1. LiY$_2$AlO (P4/mmm): r2SCAN volume per atom 18.6 Å³/atom
2. chalcopyrite CdSiAs$_2$: r²SCAN+rVV10 volume per atom 23.6 Å³/atom
3. ZnGa$_4$As$_4$S (R3m): HSE06 volume per atom 22.5 Å³/atom
4. Y$_3$Zr$_2$N$_4$ (C2/m): r2SCAN volume per atom 15.2 Å³/atom
5. ScIr$_3$B (Pm-3m): r2SCAN volume per atom 14.0 Å³/atom; vs experiment: volume 12.79 Å³/atom (diffraction)
6. Zr$_2$NiGa$_3$ (Cm): r2SCAN volume per atom 16.6 Å³/atom
7. MgCdO2 (Pna21): HSEsol volume per atom 13.5 Å³/atom
8. cubic Na$_3$PSe$_4$: r²SCAN+rVV10 volume per atom 23.8 Å³/atom
9. AgHg2AlS4 (I-42m): r2SCAN volume per atom 23.5 Å³/atom
10. Ti$_8$C$_2$N$_3$ (R-3m): r2SCAN volume per atom 11.8 Å³/atom
11. Cu$_3$In$_3$SiSe$_8$ (P-4): HSE06 volume per atom 25.1 Å³/atom
12. Sr$_3$(BO$_3$)P (P6$_3$/mmc): r²SCAN+rVV10 volume per atom 18.9 Å³/atom; vs experiment: volume 19.02 Å³/atom (diffraction)
13. AgCr2Te4 (Fd-3m): r2SCAN volume per atom 27.1 Å³/atom; vs experiment: volume 26.25 Å³/atom (diffraction)
14. chalcopyrite CuAlSe$_2$: B3LYP volume per atom 22.9 Å³/atom; vs experiment: volume 21.54 Å³/atom (diffraction)
15. rock-salt YAs (Fm-3m): r2SCAN volume per atom 24.7 Å³/atom; vs experiment: volume 24.21 Å³/atom (diffraction)
16. CrTiVS4 (Cm): r2SCAN volume per atom 17.1 Å³/atom